Al2SbBi (P-4m2, no. 115)
functional: r2SCAN meta-GGA
volume: 30.8 Å³/atom

In5Ga2P7 (I-4m2, no. 119)
functional: DFT (PBEsol)
bulk modulus: 71 GPa

TaNbV3 (Cm), at 9 GPa
functional: r2SCAN meta-GGA
lowest optical phonon at the zone centre (negative if imaginary): 136.9 cm⁻¹

Ba2PtZnSb2 (Amm2, no. 38)
functional: DFT (PBEsol)
volume: 29.5 Å³/atom

MgNbPd6 (P4/mmm, no. 123)
functional: DFT (PBEsol)
volume: 14.9 Å³/atom

ZrAu4Zn3 (P4/mmm, no. 123)
functional: DFT (PBEsol)
elastic constant C33: 155.8 GPa
elastic constant C44: 50.69 GPa
Poisson's ratio (Hill average): 0.412
longitudinal speed of sound in a polycrystal: 3.590 km/s
transverse speed of sound in a polycrystal: 1.387 km/s
elastic Debye temperature: 184.1 K

ordered AlP0.25As0.5Sb0.25 (I-4, no. 82)
functional: GFN1-xTB (tight binding)
bulk modulus: 70 GPa

Hf2ZrGa3 (Cmmm, no. 65)
functional: r2SCAN meta-GGA
remark: without LO-TO splitting
highest zone-center phonon: 222 cm-1

Mn3Pt (Pm-3m, no. 221)
functional: PET-OMat-S (machine-learned potential)
volume: 13.1 Å³/atom

TiTe2 (R3m, no. 160)
functional: HSE06+D3(BJ)
volume: 25.2 Å³/atom
experiment: TiTe2 (P-3m1): volume = 26.76 Å³/atom (diffraction)

CaHg3F8 (Pm-3m, no. 221)
functional: B3PW91
calculated band gap: 3.90 eV

VSb4 (C2/c, no. 15)
functional: PBEsol+DMFT
largest lasting moment of a d shell in the paramagnet: 1.393 μB
largest instantaneous moment of a d shell: 2.350 μB
mass enhancement of the quasiparticles: 2.633

Ra2YMoO6 (Fm-3m, no. 225)
functional: PET-MAD-S 1.6 (machine-learned potential)
longitudinal speed of sound in a polycrystal: 5.048 km/s
transverse speed of sound in a polycrystal: 2.811 km/s
elastic Debye temperature: 374.9 K

Zr2InAlC (P4/mmm)
functional: WC
density of states within about 0.2 eV of the Fermi level: 0.656 states/eV per atom

Ba4Po3S (Pm-3m)
functional: r2SCAN+D3(BJ)-ATM
electron effective mass: 0.37 m_e

Al3PAs2 (P3m1, no. 156), at 1.5 GPa
functional: DFT (PBEsol)
volume: 21.7 Å³/atom

CaRh3InGe (P-6m2)
functional: DFT-LDA
formation energy: -0.51 eV/atom

Cu3Si (Pm-3m, no. 221)
functional: vdW-DF-cx
volume: 11.6 Å³/atom

NaAuF2 (P6_3/mmc, no. 194)
functional: PET-MAD-S 1.6 (machine-learned potential)
elastic constant C11: 88.42 GPa
elastic constant C12: 50.81 GPa
elastic constant C13: 62.45 GPa
elastic constant C33: 154.4 GPa
elastic constant C44: -24.20 GPa

Y2Ga2AlN5 (R3m)
functional: HSE06 hybrid DFT
calculated smallest direct gap: 2.651 eV

La2PtAuZn4 (Amm2, no. 38)
functional: r2SCAN meta-GGA
density of states within about 0.2 eV of the Fermi level: 0.522 states/eV per atom

Li2PdO3 (C2/m, no. 12)
functional: DFT (PBEsol)
volume: 9.0 Å³/atom

ordered Ge0.6Sn0.4Se0.2Te0.8 (I4mm, no. 107)
functional: DFT (PBEsol)
volume: 27.4 Å³/atom

Ag3AlGa2O6 (C2/m, no. 12)
functional: DFT (PBEsol)
lowest optical phonon at the zone centre (negative if imaginary): 87.73 cm⁻¹